Computed values

| Formula | Symmetry | Functional | Result | measured |
|---|---|---|---|---|
| CaLaMnMoO₆ | No. 7 | r2SCAN+U | stiffness coefficient c11 230 GPa; stiffness coefficient c12 110 GPa; stiffness coefficient c13 108 GPa; stiffness coefficient c22 212 GPa; stiffness coefficient c23 109 GPa; stiffness coefficient c33 226 GPa | - |
| La4Te3S4 | C2/m | HSE06 | calculated smallest direct band-gap energy Eg,dir 2.48 eV; calculated band gap with SOC 2.35 eV; calculated direct gap Eg,dir with spin-orbit coupling included 2.40 eV | - |
| RuOI2 | Immm | r2SCAN+rVV10 | density of states at the Fermi level 0.11 per eV per atom | - |
| TlMgFeCl₅ | No. 15 | HSE06 | calculated band-gap energy 3.6 eV | - |
| Ba2GdGaS5 | P-1 | HSE06 | calculated smallest direct band-gap energy Eg,dir 3.24 eV | - |
| Ca₃Pd₈Ga | No. 160 | r2SCAN | average Bader charge of Ca 1.39 e; average Bader charge of Pd -0.55 e; average Bader charge of Ga 0.25 e | - |
| Ag₃Sn | No. 221 | r2SCAN | modulus of rigidity (G) 22.7 GPa; Young's modulus of elasticity 62.8 GPa; Poisson's ratio ν 0.38; density 9.73 g/cm3; incompressibility K 88.0 GPa; AU 0.41 | Ag3Sn (Cu3Ti type (oP8), Pmmn): density = 9.93 g/cm³; Ag3Sn (Pmmn): Young's modulus = 78.9 GPa (nanoindentation) |
| C₁₉H₁₂ClN₃O | No. 2 | r2SCAN+rVV10 | electric field gradient Vzz at O -17.4 ×10²¹ V/m²; (Vxx − Vyy)/Vzz at the O site 0.28; O quadrupolar coupling constant CQ (absolute value) 10.8 MHz; position of the highest-frequency peak in the oxygen NQR spectrum 3.19 MHz; electric field gradient Vzz at Cl 33.8 ×10²¹ V/m²; (Vxx − Vyy)/Vzz at the Cl site 0.13 | - |